First-principles data

formula	space group	system	experiment	functional	volume [Å³/atom]
Na2LaScSeS3	Pm	+1% biaxial strain in the (010) plane	-	DFT (PBEsol)	23.3
Nb2PtAl3	Cmmm	biaxially strained by +2% in the (001) plane	-	PET-OMAD-S (machine-learned potential)	16.0
Cu2ZrAs2	P-3m1	-	-	SOGGA11	17.9
β-GaS	P63/mmc	-0.75% uniaxial strain along [0001]	unstrained GaS (P63/mmc): volume 21.57 Å³/atom (diffraction)	DFT-LDA	20.5
Sc3Cu2Zn	P4/mmm	-	-	MACE-MPA-0 (machine-learned potential)	17.8
Pt3Pd	I4/mmm	-	-	rMS-RPBEl	14.9
HgZnS2	I-42d	-	-	Stillinger-Weber (force field)	22.3
diarsenic triselenide	C2/m	-0.5% strain applied along the [010] axis	unstrained As2Se3 (C2/m): volume 23.13 Å³/atom (diffraction)	r2SCAN+D3(BJ)	24.0
Hf2Nb3N4	P-3m1	-	-	DFT (PBEsol)	11.9
Mg6Ga3Si2Ge	C2	-	-	DFT (PBEsol)	19.2
AgZn2AlSe2S2	Fmm2	-	-	DFT (PBEsol)	21.5
TaPd2	Immm	+2.4% biaxial strain in the (001) plane	unstrained TaPd2 (Immm): volume 15.36 Å³/atom (diffraction)	r2SCAN meta-GGA	16.0
cubic Laves phase TiCo2	-	biaxially strained by +3% in the (110) plane	unstrained TiCo2 (Fd-3m): volume 12.55 Å³/atom (diffraction)	MEAM (force field)	12.6
LiNaSO4	I-4	-	LiNaSO4 (P31c): volume 11.83 Å³/atom (296 K, diffraction)	HSE06 hybrid DFT	13.6
YGaSi2	P4/mmm	-	-	r2SCAN meta-GGA	18.3
ScInN2	P3m1	under 8 GPa	-	LAK	14.7
Cu2Ga2SeSTe2	C2	-	-	HSE06 hybrid DFT	23.9
LaYGaGe	Amm2	-	-	MACE-MPA-0 (machine-learned potential)	25.4
Ag2CdSiSeTe3	Cm	-	-	DFT (PBEsol)	29.0
NbCo3Al2	P4/mmm	-	-	PET-OMat-S (machine-learned potential)	12.5
NaScBi2O6	R3	biaxially strained by +1.5% in the (0001) plane	-	r2SCAN meta-GGA	14.2
TaMoW2	P2/m	-	-	HSE06 hybrid DFT	16.2
La2Zn2AlGa	Cm	-	-	r2SCAN+SOC	22.7
Ti3Co2Cu3	P-62m	-	-	DFT (PBEsol)	13.0
TaPd	P4/nmm	-	-	optPBE-vdW	16.8
HfTiN2S	I4mm	-	-	HISS+SOC	18.0
LiCd2GaTe4	I-42m	at 1.5 GPa	-	AM05	30.8
InAl2N3	Imm2	-	-	PET-MAD-S 1.6 (machine-learned potential)	11.9
AgCuBi	F-43m	-	-	HISS	21.1
ZrNbAl	I4/mmm	-	-	r2SCAN+SOC	19.4
LiYSe2	I41/amd	-	-	r2SCAN+D3(BJ)-ATM	23.0
BaAgCu	P-6m2	-	-	r2SCAN meta-GGA	27.2